DFT results

formula, space group, case, functional, remark, result, observed
CsKBi3, "Fmmm, no. 69", -, GGA-PBEsol, -, density of electronic states g(E) within roughly 0.2 eV on either side of the Fermi level 0.305 states/eV per atom, -
CaCrO3, Pm-3m, -, SCAN+rVV10, not the ground state, density of electronic states g(E) within roughly 0.2 eV on either side of the Fermi level 0.754 states/eV per atom; spin polarization near EF 100 %; maximum local spin moment 1.935 Bohr magnetons, "CaCrO3 (perovskite, Pnma): ordered moment 1.2 μB (for Cr, quoted experimental value)"
Rh2Mg3, "P-3m1, no. 164", on the lattice of Rh2In3, HSE, -, density of electronic states g(E) within roughly 0.2 eV on either side of the Fermi level 0.266 states/eV per atom, -
Hf3SnC4, Pm, on the lattice of Ge3SnC4, GGA-PBEsol, -, density of electronic states g(E) within roughly 0.2 eV on either side of the Fermi level 0.563 states/eV per atom, -
Pt3PdCo4, "P4mm, no. 99", -, PBEsol+SOC, -, density of electronic states g(E) within roughly 0.2 eV on either side of the Fermi level 1.029 states/eV per atom; maximum local spin moment 1.840 Bohr magnetons; largest orbital moment magnitude on any atom 0.077 Bohr magnetons, -
UCo5Si3, "P4/mmm, no. 123", +1.5% biaxial strain in the (001) plane, r²SCAN, doubtful, density of electronic states g(E) within roughly 0.2 eV on either side of the Fermi level 0.490 states/eV per atom; spin polarization near EF -4.81 %; maximum local spin moment 2.219 Bohr magnetons; strain energy Es 5.322 meV atom⁻¹; mean biaxial stress (tension positive) 4.346 GPa, -
MgAl2N, "P63/mmc, no. 194", -, AM05, doubtful, density of electronic states g(E) within roughly 0.2 eV on either side of the Fermi level 0.234 states/eV per atom, -
Nb9Cu, "Cmmm, no. 65", -, r²SCAN, -, density of electronic states g(E) within roughly 0.2 eV on either side of the Fermi level 1.105 states/eV per atom, -
IrNiCu2, "C2/m, no. 12", +2% biaxial strain in the (100) plane, r2SCAN+rVV10, -, density of electronic states g(E) within roughly 0.2 eV on either side of the Fermi level 0.988 states/eV per atom; average electron speed at the Fermi level 2.825 10⁵ m/s, -
B1 yttrium monoantimonide, -, -, WC, -, density of electronic states g(E) within roughly 0.2 eV on either side of the Fermi level 0.147 states/eV per atom; modulus of rigidity (Hill average) 38.17 GPa; polycrystalline Young's modulus (Hill) 96.08 GPa; C11 164.3 GPa; C12 17.39 GPa; C44 23.84 GPa, -
Ir3Al, I4/mcm, +2% biaxial strain in the (001) plane, LDA, -, density of electronic states g(E) within roughly 0.2 eV on either side of the Fermi level 0.859 states/eV per atom, -
MnCoB2, "Pmc21, no. 26", at 6 GPa, GGA-PBEsol, -, density of electronic states g(E) within roughly 0.2 eV on either side of the Fermi level 0.661 states/eV per atom; spin polarization near EF -33.49 %; maximum local spin moment 1.568 Bohr magnetons; spin-orbit-induced magnetic anisotropy energy (positive for an easy axis) 0.001 meV atom⁻¹; magneto-crystalline anisotropy energy (MAE) per volume (positive values favour an easy axis) 0.017 MJ/m³; orbital magnetic moment μL of the most magnetic species 0.009 Bohr magnetons, -